DFT results

Task: estimate the HSE06 result for cubic vacancy-ordered double perovskite Rb2SnI6.
Answer: theoretical least direct gap 0.68 eV

Experimentally, K2ZnTe2 (Ibam) has a band gap of 3.0 eV (powder, optical).
Q: What does HSE06 give for tetragonal K2ZnTe2 (P-4m2)?
A: The theoretical least direct gap is 1.54 eV.

Task: estimate the r2SCAN+rVV10 result for rhombohedral GeAs2Te4 (R-3m).
Answer: theoretical least direct gap 0.33 eV

Q: What does r2SCAN+rVV10 give for rhombohedral CdGaSbTe (R3m)?
A: The theoretical least direct gap is 0.33 eV.

Q: What does HSE06 give for tetragonal Li2AgF6 (P4_2/mnm)?
A: The theoretical least direct gap is 2.35 eV, the density is 3.78 g/cm³ and the energy above competing phases is 50 meV/atom.

Task: estimate the HSE06 result for ReO3-type ScF3.
Answer: theoretical least direct gap 9.34 eV

Task: estimate the HSE06 result for monoclinic Na4SnO3 (Cc).
Answer: theoretical least direct gap 2.77 eV

Q: What does HSE06 give for monoclinic Cs3InO3 (P2_1/c)?
A: The theoretical least direct gap is 3.66 eV.

Q: What does HSE06 give for triclinic Li3BP2O8 (P-1)?
A: The theoretical least direct gap is 8.28 eV.

Q: What does HSE06 give for tetragonal La2Co2O3Te2 (I4/mmm)?
A: The theoretical least direct gap is 2.27 eV.

Q: What does HSE06 give for α-ScO(OH) (Pnma)?
A: The theoretical least direct gap is 6.62 eV.

Q: What does HSE06 give for rhombohedral Li3LaS3 (R-3)?
A: The theoretical least direct gap is 4.08 eV and the theoretical band gap with spin-orbit coupling is 3.91 eV.